Computed values

Crystal, Symmetry, Case, lab value, Functional, Remark, Result
monoclinic Au3CuIn, "P2_1/c, no. 14", -, -, DFT (PBEsol), -, lattice constant a 7.255 Å; lattice constant b 5.563 Å; lattice constant c 8.699 Å; density 15.24 g/cm³; mean distance to the nearest neighbour 2.668 Å; β of the conventional cell 107.3 °
WMo3S6Te2, P-6m2, "Fe substituting for Mo (next to 6 S), 1 in 9", -, r2SCAN+rVV10, -, lattice constant a 3.261 Å; lattice constant c 25.66 Å; mean distance from the doped site to its 6 nearest neighbours 2.456 Å; change in volume per atom -0.177 %
Ti4MoAl3, P4/mmm, "Ge substituting for Al (site 2 of 3), 1 in 12", -, DFT (r2SCAN), -, lattice constant a 4.269 Å; lattice constant c 6.978 Å; mean distance from the doped site to its 12 nearest neighbours 2.801 Å; change in volume per atom -0.282 %
trigonal Ru2Rh3Co5, "P3m1, no. 156", "nickel-for-ruthenium substitution (site 2 of 2), 25% Ni", -, DFT (r2SCAN), -, lattice constant a 2.624 Å; lattice constant c 20.66 Å; mean distance from the doped site to its 12 nearest neighbours 2.576 Å; change in volume per atom -1.089 %
TiNbMoCo, F-43m, -, -, DFT (PBEsol), -, lattice constant a 6.143 Å
A15 Ti3Pt, -, -, a = 5.032 Å (A15), DFT (r2SCAN), -, lattice constant a 5.022 Å
tetragonal Rh3Al, "I4/mmm, no. 139", -, -, DFT (r2SCAN), -, lattice constant a 3.834 Å; lattice constant c 7.434 Å
Ga3Al2BAs6, P3m1, -, -, DFT (r2SCAN), -, lattice constant a 3.919 Å; lattice constant c 19.26 Å
tetragonal Ag2CuAl, "P4mm, no. 99", "zinc-for-aluminum substitution, 1 in 8", -, DFT (r2SCAN), -, lattice constant a 2.968 Å; lattice constant c 6.857 Å; mean distance from the doped site to its 13 nearest neighbours 2.764 Å; change in volume per atom -0.119 %
hexagonal YSi2, -, -, "a = 3.83, c = 4.14 Å (diffraction)", DFT (r2SCAN), -, lattice constant a 4.066 Å; lattice constant c 4.000 Å
trigonal GdCuCd, "P31m, no. 157", "platinum-for-copper substitution (6-fold site), 1 in 9", -, DFT (PBEsol), -, lattice constant a 7.360 Å; lattice constant c 3.949 Å; mean distance from the doped site to its 6 nearest neighbours 2.784 Å; change in volume per atom 0.832 %
CaCu5-type YCo5, -, -, "a = 4.935, c = 3.955 Å (CaCu5 type)", DFT (PBEsol), -, lattice constant a 4.828 Å; lattice constant c 3.892 Å
trigonal CoNi3Cu2, "P-3m1, no. 164", -, -, DFT (PBEsol), -, lattice constant a 4.934 Å; lattice constant c 6.083 Å; density 9.376 g/cm³; mean distance to the nearest neighbour 2.427 Å; shortest distance between two atoms 2.407 Å
tetragonal ordered Hf0.5Ti0.5Rh3, "P4/mmm, no. 123", "sodium-for-hafnium substitution, 1 in 4", -, DFT (r2SCAN), -, lattice constant a 5.480 Å; lattice constant c 3.847 Å; mean distance from the doped site to its 12 nearest neighbours 2.770 Å; change in volume per atom -0.313 %
KCuCl2, -, "slab cut parallel to the (11-20) plane, about 10 Å thick (on the ordered crystal's own axes)", -, DFT (PBEsol), -, lattice constant a 7.500 Å; lattice constant b 8.379 Å; mean distance to the nearest neighbour 2.318 Å; height between the outermost atoms 7.354 Å
hexagonal Nb2FeGa3, "P6_3/mmc, no. 194", "manganese-for-iron substitution, 1 in 6", -, DFT (PBEsol), doubtful, lattice constant a 5.023 Å; lattice constant c 7.903 Å; mean distance from the doped site to its 6 nearest neighbours 2.482 Å; change in volume per atom 0.502 %
cubic TiCo15Al16, "Fm-3m, no. 225", -, -, DFT (r2SCAN), doubtful, lattice constant a 11.44 Å
tetragonal Ta2NbSb, "P4_2/mmc, no. 131", "molybdenum-for-niobium substitution, 1 in 8", -, DFT (r2SCAN), -, lattice constant a 5.274 Å; lattice constant c 5.244 Å; mean distance from the doped site to its 14 nearest neighbours 3.052 Å; change in volume per atom -0.512 %
trigonal K2IrF6, "P-3m1, no. 164", "strontium-for-potassium substitution, 1 in 6", -, DFT (r2SCAN), -, lattice constant a 5.760 Å; lattice constant c 4.453 Å; mean distance from the doped site to its 12 nearest neighbours 2.751 Å; change in volume per atom -3.106 %
tetragonal YPdZnGe2, "I-4m2, no. 119", -, -, DFT (r2SCAN), -, lattice constant a 4.095 Å; lattice constant c 10.71 Å
Mg2GeO4, Fd-3m, "In substituting for Ge, 1 in 8", -, DFT (r2SCAN), -, lattice constant a 8.308 Å; mean distance from the doped site to its 4 nearest neighbours 2.035 Å; change in volume per atom 2.208 %
rhombohedral Fe2O3, "R-3c, no. 167", "antimony-for-iron substitution, 1 in 16", -, DFT (r2SCAN), -, lattice constant a 5.112 Å; lattice constant c 13.84 Å; mean distance from the doped site to its 6 nearest neighbours 1.995 Å; change in volume per atom 20.84 %
V3Mo3Si2, R32, -, -, DFT (r2SCAN), -, lattice constant a 6.753 Å; lattice constant c 8.272 Å; density 7.577 g/cm³; mean distance to the nearest neighbour 2.449 Å; mean distance from V to its 14 nearest neighbours 2.772 Å
tetragonal Rb2MnF5, "P4/mmm, no. 123", "lead-for-manganese substitution, 1 in 4", -, DFT (PBEsol), -, lattice constant a 6.284 Å; lattice constant c 4.116 Å; mean distance from the doped site to its 6 nearest neighbours 2.393 Å; change in volume per atom 8.582 %